Calculated properties

P2S3 (Pnma, #62) by PET-OMat-S+D3(BJ) (machine-learned potential) → bulk modulus 23 GPa
2H-BaNiO3 (P63/mmc, #194), (10-10)-plane biaxial strain: -1.5% by optB86b-vdW → energy relative to the unstrained cell 4.691 meV/atom, mean in-plane stress, positive in tension -3.518 GPa
ZrTiO4Br4 (C2, #5) by r²SCAN+D3(BJ) → formation energy -1.72 eV per atom
Sr2BN2Cl (R-3m, #166) by DFT-r2SCAN → volume 20.8 Å³ per atom [measured: Sr2BN2Cl (Pnma): volume = 19.87 Å³/atom (diffraction)]
BaAlGaSiSe6 (P1, #1) by PBEsol+D3 (remark: doubtful) → hole mass (harmonic mean over directions) 0.967 m_e
LaY2In3 (P4/mmm, #123) by rMS-RPBEl → density of states within about 0.2 eV of the Fermi level 0.527 states/eV per atom
Be2CuInTe4 (I-42m, #121), lattice parameters set to Be2CuGaTe4 values by GAM → mean electronic relative permittivity 9.241, long-wavelength refractive index (mean over directions) 3.040
Ga2Se2Te (R-3m, #166), (0001)-plane biaxial strain: +1% by r²SCAN+rVV10 (remark: without LO-TO splitting) → highest zone-center phonon frequency 231 cm⁻¹